Simulation summary

Crystal	Space group	System	experiment	Method	Remark	Result
monoclinic Sn$_{3}$Si$_{2}$GeO$_{12}$	P2	-	-	PBE	-	volume 17 Å³/atom
monoclinic ordered Hf$_{0.5}$Ti$_{0.5}$O$_{2}$	P2$_{1}$/m	(010) slab, 7.3 Å film	-	WC	doubtful: it includes the strain energy of another functional's geometry	surface energy 0.7 J/m2
2H-GaS	-	2D form, 3 layers	GaS (P63/mmc): ionisation energy = 6.5 eV	LDA	-	ionization energy 5.8 eV
anhydrite (CaSO4)	Cmcm	(100) surface, 3.5 Å film	-	PBEsol	-	ionization energy 7.2 eV
monoclinic Ge$_{2}$Sb$_{4}$S$_{3}$Te$_{5}$	Pm	2D form, 2 layers	-	PW91	doubtful	work function 5.3 eV
tetragonal Al$_{4}$Sr	I4/mmm	Y substitutional on Sr (YSr), 1 in 5	-	PBEsol	doubtful: it includes the strain energy of another functional's geometry	substitution energy 0.3 eV
Al$_{2}$CoO$_{4}$ spinel	-	-	ordered moment = 1.9 μB (spinel, for Co, collinear, along [001])	r²SCAN+rVV10	-	largest spin moment on one atom 2.430 μB
rhombohedral TaCu$_{3}$SeS$_{3}$	R3m	-	-	PBEsol	-	hole mass (harmonic mean over directions) 0.692 m_e; highest zone-centre vibration of the computed cell 409.7 cm⁻¹; energy of mixing from Cu3TaS4 and Cu3TaSe4 in the P-43m structure -3.006 meV/atom
hexagonal GaInO$_{3}$	P6$_{3}$/mmc	(10$\bar{1}$0) slab, 11.5 Å film	-	HSE06@PBE	-	electron affinity 4.7 eV
rhombohedral Bi$_{2}$S$_{3}$	R$\bar{3}$m	-	Bi2S3 (Pnma): volume = 25.11 Å³/atom (diffraction)	PET-OMat-S+D3(BJ) (machine-learned potential)	-	volume 26 Å³/atom
hexagonal TiO$_{2}$	P6$_{2}$22	-	TiO2 (tetragonal (β)): formation enthalpy = -938 kJ/mol, or -3.24 eV/atom (298 K)	r2SCAN	-	energy of formation -3.2 eV/atom
MgZnO2	P3m1	(11-20) surface, 8.2 Å film	-	LDA	-	ionization energy 6.1 eV
IrRh	Pmmm	(110) surface, 8.9 Å film	-	PBE	-	surface energy 2.2 J/m2
B2 AlNi	-	(110) slab, 12.3 Å film	-	revPBE	-	density of states within about 0.2 eV of the Fermi level 0.490 states/eV per atom
rocksalt MgSe	-	(001) slab, 13.6 Å film	-	r2SCAN	-	ionization energy 5.6 eV
zincblende Si$_{0.5}$Ge$_{0.5}$	-	-	Si0.5Ge0.5 (alloy, amorphous): optical gap = 1.43 eV (film, hydrogenated a-Si,Ge:H, about 50 at.% Ge, magnetron sputtered, Tauc plot)	GW (G₀W₀@PBEsol)	-	theoretical band gap 1.0 eV
RuCoAl4	R-3m	-	-	PBE	-	lattice constant a 4.074 Å; lattice constant c 19.98 Å
monoclinic MnCrB$_{8}$	C2/m	(100) slab, 8.1 Å film	-	r²SCAN+rVV10	doubtful: it includes the strain energy of another functional's geometry	surface energy 4.3 J/m2
rhombohedral B$_{4}$N$_{3}$P	R$\bar{3}$m	2D form, 1 layer	-	r²SCAN+D3(BJ)	-	mean distance to the nearest neighbour 1.509 Å; height between the outermost atoms 1.222 Å; lattice constant a 5.134 Å
monoclinic ordered WSe$_{1.5}$Te$_{0.5}$	C2/m	-	-	PBE+D3(BJ)	-	energy of formation -0.4 eV/atom
hexagonal Hg$_{2}$Na	P6/mmm	-	-	PW91	-	density of states within about 0.2 eV of the Fermi level 0.341 states/eV per atom; mean Fermi velocity 9.427 10⁵ m/s
Ti2CGe MAX phase	P63/mmc	neutral Ge vacancy, 32-atom cell, from the pure elements	-	PET-OMAD-S (machine-learned potential)	-	defect formation energy 2.4 eV
rhombohedral GaCu$_{2}$Sr	R$\bar{3}$m	(11$\bar{2}$0) slab, 8.4 Å film	-	PBEsol	-	density of states within about 0.2 eV of the Fermi level 0.675 states/eV per atom
A15 Nb$_{3}$Ge	-	neutral C at an interstitial site (C$_\text{i}$), 32-atom cell	-	PBEsol	-	largest shift of a host atom 0.544 Å